Computed values

KMo3Se3 (P6_3/m, No. 176), Va_K^×, 28-atom simulation cell, with respect to the elemental phases by PET-MAD-S 1.6+D3(BJ) (machine-learned potential) → formation energy E_f 2.82 eV
HfSiO4 (I4_1md, No. 109) by rev-vdW-DF2 (remark: doubtful: it includes the strain energy of another functional's geometry) → SiO2–HfO2 mixing energy (P42/mnm endmembers as reference) 162.0 meV atom⁻¹
ordered Cd0.5Zn0.5Se (P3m1, No. 156), (11-20) surface, film 4.2 angstroms in thickness by GLLB-SC → theoretical band-gap energy 4.09 eV [lab value: bulk Cd0.5Zn0.5Se (alloy, F-43m): band gap = 2.1 eV (experimental value quoted from Adachi's 2009 compilation)]
Au3In2Ga4 (P-3m1, No. 164), (10-10) surface, film 7.7 angstroms in thickness by DFT-PBEsol → work function φ 4.25 eV
B2NP (R3m, No. 160), (11-20) surface, film 5.8 angstroms in thickness by PET-OMat-S (machine-learned potential) → surface energy σ -0.04 J/m2
low kalsilite (KAlSiO4), N_O (2-fold site), doped with 4.17% nitrogen by DFT-PBE → theoretical largest spacing between adjacent energy levels near the Fermi level 3.631 eV, theoretical HOMO-LUMO gap 0.000 eV
beta-Sn (I4_1/amd, No. 141) by r2SCAN+rVV10 → N(E) within ~0.4 eV of EF 0.462 states/eV per atom
CuInSe2 (R3m, No. 160), (11-20) surface, film 8.2 angstroms in thickness by DFT-PBE → electron affinity 4.63 eV [lab value: CuInSe2 (chalcopyrite, I-42d): electron affinity = 4.6 eV (p-type)]
ordered Ta0.5Nb0.5C (P-6m2, No. 187), (11-20) surface, film 6.1 angstroms in thickness by DFT-PBE → surface energy σ 2.41 J/m2
matlockite PbFCl by DFT (LDA) → a 4.015 angstrom, c-axis length 7.066 angstrom, ρ 7.629 g/cm3, mean nearest-neighbour (NN) spacing 2.666 angstrom, smallest interatomic separation 2.489 angstrom [lab value: a = 4.11, c = 7.246 Å (diffraction), density = 7.111 g/cm³ (matlockite, calculated from cell, X-ray)]
Zr2CN (P4/nmm, No. 129), (100) surface, film 6.5 angstroms in thickness by DFT-PBEsol → surface energy σ 3.26 J/m2
pyrite-type NiS2 (Pa-3), (001) surface, 11.0 Å film by DFT-PBEsol → mean nearest-neighbour (NN) spacing 2.162 angstrom, slab thickness d between the centres of the outermost atoms 9.632 angstrom, smallest interatomic separation 2.091 angstrom